DFT results

Compound, Symmetry, System, experiment, Method, Remark, Result
Zn2AsF, R3m, P = 15 GPa, -, PW91, -, density of states within about 0.2 eV of the Fermi level 0.113 states/eV per atom
Ni4Cu3Sn7, P3m1, -, -, MACE-MPA-0 (machine-learned potential), -, elastic constant C11 41.18 GPa; elastic constant C12 55.33 GPa; elastic constant C13 50.78 GPa; elastic constant C33 77.16 GPa; elastic constant C44 7.60 GPa
In7AlAs8, Pmm2, +3% equibiaxial strain in (001), -, r2SCAN, -, lattice constant a 4.410 Å; lattice constant b 8.823 Å; lattice constant c 11.69 Å; density 5.222 g/cm³; mean distance to the nearest neighbour 2.619 Å; shortest distance from As to its first shell of neighbours 2.502 Å
InGaSSe, R3m, +3% uniaxial deformation along [11-20], -, PBE+D3(BJ), -, "hole mass (harmonic mean over directions) 0.201 m_e; energy relative to the unstrained cell 4.686 meV/atom; uniaxial stress, positive in tension 1.992 GPa"
WTiO4, Pmn21, -1% biaxial strain in the (001) plane, -, PET-OMAD-S (machine-learned potential), -, "energy relative to the unstrained cell 1.612 meV/atom; mean in-plane stress, positive in tension -2.345 GPa"
YIn4N5, I4/m, -0.75% equibiaxial strain in (001), -, PBEsol, -, "hole mass (harmonic mean over directions) 0.578 m_e; energy relative to the unstrained cell 1.603 meV/atom; mean in-plane stress, positive in tension -2.535 GPa"
KI, Fm-3m, -, "band gap = 6.34 eV (rock salt, mostly low-temperature values)", SCAN, -, calculated smallest direct gap 4.586 eV
ZrN, Fm-3m, P = 9 GPa, ZrN (Fm-3m) at ambient pressure: volume = 11.99 Å³/atom (diffraction), PBEsol, -, volume 11 Å³ per atom
SnGeSb4Te8, C2/m, -, -, rVV10, -, lattice constant a 27.84 Å; lattice constant b 4.402 Å; lattice constant c 7.646 Å; density 6.051 g/cm³; mean distance to the nearest neighbour 3.070 Å; β of the conventional cell 95.42 °
InGaN2, P4/mmm, at 10 GPa, -, TPSS, doubtful, density of states within about 0.2 eV of the Fermi level 0.078 states/eV per atom
MgSiO3, R3c, "+2.4% biaxial strain in the (0001) plane, other dimensions held", -, PBE, -, electron effective mass 0.40 electron masses
RbAgF3, Pm-3m, started as Cmmm, -, WC, -, density of states within about 0.4 eV of the Fermi level 0.254 states/eV per atom
Sn3GeO8, Immm, +1.5% uniaxial strain along [010], -, PBE, -, lattice constant a 6.277 Å; lattice constant b 6.812 Å; lattice constant c 6.744 Å; density 6.412 g/cm³; mean distance to the nearest neighbour 2.001 Å; shortest distance from Sn to its first shell of neighbours 2.061 Å
SnSi7, Pm, +0.75% biaxial strain in the (100) plane, -, PBE, -, volume 22 Å³ per atom
Al2PBi, R3m, at the lattice parameters of Al2PSb, -, PBEsol, -, mean distance to the nearest neighbour 2.436 Å; mean distance from the Bi site to its 4 nearest neighbours 2.631 Å
NbMoSeTe3, P3m1, -, -, r2SCAN, -, density of states within about 0.2 eV of the Fermi level 0.571 states/eV per atom